Calculated properties

formula & symmetry & theory & enthalpy of formation [eV per atom] & lab value \\
\hline
Sr$_{3}$CuGe$_{2}$ & No. 62 & r²SCAN+rVV10 & -0.5 & - \\
Sr$_{2}$YO$_{3}$ & No. 71 & r2SCAN & -3.0 & - \\
Sr$_{24}$Ca$_{7}$MgO$_{32}$ & No. 160 & PBE0 & -2.8 & - \\
Ba$_{2}$GeO$_{4}$ & No. 33 & r²SCAN+rVV10 & -2.8 & - \\
Sc$_{5}$ZrN$_{4}$ & No. 12 & r2SCAN & -1.7 & - \\
ErTa$_{3}$O$_{9}$ & No. 11 & r2SCAN & -3.3 & - \\
Mg2GeSiN4 & Pc & HSE06 & -0.9 & - \\
Y$_{16}$CrSe$_{15}$S$_{16}$ & No. 8 & r2SCAN & -2.0 & - \\
NaHgAsO4 & Cmcm & r2SCAN & -1.3 & - \\
TbPO$_{4}$ & No. 141 & r2SCAN & -3.3 & formation enthalpy = -1969 kJ/mol, or -3.401 eV/atom (powder, 298.15 K, oxide-melt solution calorimetry) \\
VO & Pmmn & r²SCAN+U+rVV10 & -2.1 & VO (face-centred cubic, Fm-3m): formation enthalpy = -431.8 kJ/mol, or -2.238 eV/atom (298 K) \\
LiCu$_{2}$As$_{2}$ & No. 12 & r2SCAN & -0.3 & - \\